With DFT-r2SCAN, we obtain for ScIn3BN5 [R3m] a conduction-band effective mass of 0.14 mₑ.

With MACE-MPA-0 (machine-learned potential), we obtain for SrCaPd2Ga2 [P-3m1] an elastic constant C<sub>44</sub> of 22.94 GPa, a Poisson's ratio from the Hill-averaged bulk and shear moduli of 0.321, a longitudinal wave speed c<sub>L</sub> in a polycrystal of 3.567 km s⁻¹, a polycrystalline transverse sound velocity of 1.831 km s⁻¹ and a Debye temperature from elastic wave velocities of 214.1 K.

Calculations on Na<sub>2</sub>ZnSnSe<sub>2</sub>S<sub>2</sub> [C2] with DFT-HSE06 yield a theoretical band gap of 2.13 eV.

Calculations on Ba<sub>4</sub>Mn<sub>4</sub>Sn<sub>3</sub>Ge [I4mm] with DFT-PBEsol (remark: not the ground state) yield a polycrystalline transverse sound velocity of 1.778 km s⁻¹ and a Debye temperature from elastic wave velocities of 194.0 K.

With DFT-r2SCAN, we obtain for TiRhNiAl [F-43m] a formation energy of -0.81 eV atom⁻¹.

With DFT-PBEsol, we obtain for CaB<sub>2</sub>SiS<sub>6</sub> [P1] a mean atomic volume of 17.7 Å3/atom.

With DFT-PBEsol, we obtain for CsRb2InBr3Cl [Pm] (-0.8% biaxial strain in the (001) plane) a theoretical minimum direct band gap of 3.227 eV.

With HSEsol, we obtain for TaNi<sub>2</sub>Si<sub>2</sub> [Fmmm] a N(E) within ~0.4 eV of E<sub>F</sub> of 0.282 states/eV per atom and a largest normal-mode wavenumber at the simulation cell's Brillouin-zone center of 568.8 cm⁻¹.

Calculations on La2O2Se [I4/mmm] (-0.5% biaxial strain in the (001) plane) with DFT-PBEsol yield an energy difference ΔE with respect to the unstrained lattice of 0.642 meV/atom and an average of the two in-plane principal stresses (tension taken as positive) of -0.932 GPa.

With DFT-PBEsol, we obtain for BaScSiF [P4/nmm] (+1.5% biaxial strain in the (100) plane) (remark: without LO-TO splitting) a top zone-centre optical mode of 308 cm⁻¹.

Calculations on Bi<sub>2</sub>Sb<sub>4</sub>O<sub>8</sub>S [P-1] with DFT-HSE06 yield a mean atomic volume of 21.7 Å3/atom.

With DFT-PBEsol, we obtain for Ag5Pt [Cmmm] (remark: without LO-TO splitting) a top zone-centre optical mode of 184 cm⁻¹.

With DFT-HSE06, we obtain for RbPbBr<sub>3</sub> [Pnma] a theoretical band gap of 3.65 eV.

Calculations on Pt<sub>7</sub>Ni<sub>2</sub> [P-31m] (at 5 GPa) with PBEsol+DMFT yield a theoretical band gap of 0.00 eV.

With DFT-r2SCAN, we obtain for Ti<sub>2</sub>MoNi [Fm-3m] a theoretical density of 7.235 g/cm^3, a nearest-neighbor distance averaged over all atoms of 2.652 Å, a lattice constant a of 6.126 Å and a mean Ni-site bond distance (CN = 8) of 2.652 Å.

Calculations on Fe3Se4 [Fd-3m] with DFT-PBEsol (remark: not the ground state) yield a N(E) within ~0.4 eV of E<sub>F</sub> of 1.245 states/eV per atom, a spin polarization P close to the Fermi level of -58.41 % and a largest atomic spin magnetic moment of 1.425 μ_B. When Fe3Se4 (monoclinic Cr3S4 type, C2/m) is measured, the ordered moment is 2.27 μB (powder, for Fe, 4.2 K, neutron diffraction).